Ho2Ti2O7 (Fd-3m): theory against experiment

C12: calculated: r2SCAN meta-GGA 128 GPa | expt.: 116.1 GPa (single crystal, resonant ultrasound spectroscopy)
Bulk modulus: calculated: r2SCAN meta-GGA 210 GPa; r²SCAN+U 209 GPa | expt.: 193.5 GPa (single crystal, resonant ultrasound spectroscopy); 213 GPa (high-pressure X-ray diffraction)
C11: calculated: r2SCAN meta-GGA 374 GPa | expt.: 348.4 GPa (single crystal, resonant ultrasound spectroscopy); 354 GPa (cubic pyrochlore, single crystal, 1.3 K, ultrasonic pulse-echo)